Calculated properties

When the Nb-Mn-Fe compound Nb3Mn2Fe (space group P4/mmm, no. 123) is calculated with GGA-PBEsol, the magnetization M is 0.11 μB per atom. We ran r2SCAN meta-GGA on rock-salt CdO (-2.4% uniaxial strain along [001]) (remark: without LO-TO splitting) and found that its ω_max(Γ) is 332 cm^-1. In experiments on unstrained CdO (rocksalt, Fm-3m), the highest zone-centre phonon is 262 cm⁻¹ (infrared measurements). When ordered Al0.75Ga0.25P0.5As0.25Sb0.25 (space group Pmm2, no. 25) is calculated with GFN1-xTB (tight binding), the longitudinal sound velocity vl (polycrystalline) is 5.409 km/s, the transverse elastic wave velocity in the polycrystal is 2.837 km/s and the elastic Debye temperature θD is 334.0 K. We ran HSE06 hybrid DFT on Si7C (space group P-4m2) (-2.4% biaxial strain in the (110) plane) and found that its strain-induced change in total energy is 14.22 meV/atom and its half-trace of the in-plane stress tensor (compression negative) is -5.593 GPa.